- Nb$_{2}$BP$_{3}$O$_{14}$ (space group P1): r2SCAN mean atomic volume 13.3 Å³/atom
- LiNbO3-type SnZnO$_{3}$: an optimally tuned hybrid with spin-orbit coupling calculated energy gap 3.79 eV [lab value: band gap = 3.4 eV]
- SnBr$_{2}$ (space group P-3m1): r2SCAN+rVV10 crystallographic density D$_{x}$ 4.57 g/cm3, crystal binding energy relative to isolated atoms 2.92 eV per atom [lab value: SnBr2 (Pnma): density = 4.923 g/cm³, cohesive energy = 2.71 eV per atom (heats of formation)]
- Zn$_{3}$SeS$_{2}$ (space group Cmc2$_{1}$): a calculation of effective masses (r2SCAN on HSE06's structure, without spin-orbit coupling) direction-averaged hole mass 0.65 mₑ, DOS effective mass of electrons m$_{de}$ 0.174 mₑ, m*$_{e}$ along the lightest axis 0.163 mₑ, electron effective mass in the heaviest direction 0.189 mₑ, interband spacing to the next-higher band at the electron band edge 0.89 eV, hole DOS mass 1.076 mₑ
- WCaO$_{4}$ (space group P2/c): r2SCAN crystallographic density D$_{x}$ 6.27 g/cm3, E$_{hull}$ (compound itself excluded from the hull) 32 meV per atom, crystal binding energy relative to isolated atoms 6.41 eV per atom [lab value: WCaO4 (scheelite, I41/a): density = 6.1 g/cm³ (specific gravity)]
- TaLaF$_{8}$ (space group P422): DD-r2SCANH with spin-orbit coupling DD-r2SCANH minimum direct gap minus fundamental gap 0.06 eV
- YNdSbTe$_{3}$ (space group Pmm2), wavelength: 633, thickness: 10: r2SCAN+rVV10, from the optical spectrum intraband plasma energy ħω_p 4.81 eV
- KGeI$_{3}$ (space group Cc): r2SCAN+rVV10 E$_{form}$ -0.85 eV per atom
- LuBa$_{3}$Sb$_{2}$O$_{9}$ (space group C2/m): r2SCAN crystallographic density D$_{x}$ 7.27 g/cm3, E$_{hull}$ (compound itself excluded from the hull) 22 meV per atom, crystal binding energy relative to isolated atoms 5.44 eV per atom
- Ba2ZrTiO6 (space group P4mm): an optimally tuned hybrid with spin-orbit coupling calculated energy gap 4.42 eV [lab value: Ba2ZrTiO6 (alloy, Pm-3m): band gap = 3.3 eV (diffuse reflectance)]
- Ag$_{3}$K$_{3}$As$_{2}$ (space group R-3m): r2SCAN+rVV10 mean atomic volume 26.9 Å³/atom [lab value: volume = 27.64 Å³/atom (diffraction)]
- InBiTeSe$_{2}$ (space group R3m): r2SCAN with spin-orbit coupling r²SCAN single-axis weight of the spin polarisation at the bottom of the conduction band 89 %, CBM spin splitting (r2SCAN) 191 meV, VBM spin splitting (r2SCAN) 136 meV, r2SCAN k-linear spin-splitting coefficient at the CBM 1.23 eV Å, r2SCAN VBM valley splitting 0.000 meV
- ZrBa$_{2}$Se$_{4}$ (space group P4$_{2}$/ncm): r2SCAN+rVV10 total magnetic moment per atom 0.00 Bohr magnetons per atom
- Rb2Sn2O3 (space group C2/c): r2SCAN+rVV10 CBM effective mass 0.36 mₑ
- CaZr(BO3)2 (space group R-3): r2SCAN (remark: without LO-TO splitting) highest phonon wavenumber at q = 0 (without LO–TO splitting) 1239 cm⁻¹
- Li$_{3}$PO$_{2}$S$_{2}$ (space group P2$_{1}$/c), gap: G0W0: G0W0 from r2SCAN calculated E$_{g}$^dir (G0W0, no excitonic effects) 6.31 eV